Computed values

| Compound | Symmetry | Case | Theory | Atomic volume [Å3/atom] | observed |
|---|---|---|---|---|---|
| SrZnO2 | R-3m | +2% biaxial strain in the (10-10) plane | PBEsol+U | 18 | unstrained SrZnO2 (Pnma): volume 13.90 Å³/atom (diffraction) |